Calculated properties

r²SCAN with spin-orbit coupling, by independent particles and with the shift to HSE06's gap, at long wavelengths gives NaSbTeSe in No. 19 (gap: HSE06, wavelength: 589, thickness: 500) a long-wave refractive index by independent particles with spin-orbit coupling of 4.35 and a long-wave birefringence by independent particles with spin-orbit coupling of 2.885.

PBE gives MgCN$_{2}$ in No. 131 a volume of 21.0 Å³/atom.

r2SCAN gives CaFe(CN)$_{2}$ in No. 166 a density of 2.62 g/cm³, an energy above competing phases of 533 meV/atom, a cohesive energy of 5.41 eV/atom and a states at Fermi level of 0.28 per eV per atom.

PBE predicts that PrZn$_{3}$P$_{3}$ in No. 194 has a formation energy of -0.61 eV/atom.

r2SCAN predicts that Li$_{3}$BS$_{3}$ in No. 160 has a net magnetic moment of 0.00 μB/atom.

r2SCAN predicts that Ta$_{3}$Re$_{2}$C$_{3}$ in No. 139 has a bulk modulus of 349 GPa.

r2SCAN gives L12-ordered Fe$_{3}$Pt a density of 11.46 g/cm³, a cohesive energy of 5.07 eV/atom and a states at Fermi level of 0.93 per eV per atom.

r2SCAN predicts that GeWO$_{4}$ in No. 88 has a volume of 9.8 Å³/atom.

r2SCAN predicts that U$_{5}$RuN$_{3}$ in No. 123 has a largest atomic moment of 1.60 μB, a magnetisation of 0.76 T, a size of the spin polarisation at Fermi level of 56 % and a lead of parallel spins over the best other order of 15 meV per magnetic atom.

r2SCAN gives HfNb$_{2}$B$_{4}$ in No. 71 a formation energy of -0.93 eV/atom.

Measurements on LaBr3 (P63/m) find a volume of 30.98 Å³/atom (diffraction). r2SCAN predicts that hexagonal LaBr$_{3}$ in No. 176 has a volume of 31.8 Å³/atom.

r2SCAN predicts that EuIrC$_{2}$ in No. 38 has a volume of 14.7 Å³/atom.